Calculated properties

Within PET-OMAD-S (machine-learned potential), YMg2B6 (R-3m) is found to have a volume of 10.4 Å³ per atom. Within EAM (force field), Ti (Fm-3m) is found to have a volume of 17.9 Å³ per atom. As measured, Ti (P63/mmc) has a volume of 17.66 Å³/atom (diffraction). NiB (Cmcm) (at a pressure of 12 GPa) was studied in LDA, where its volume equals 7.4 Å³ per atom. As measured, NiB (Cmcm) at ambient pressure has a volume of 8.02 Å³/atom (diffraction). Within AM05, AgSn3 (P-3m1) is found to have a volume of 24.2 Å³ per atom.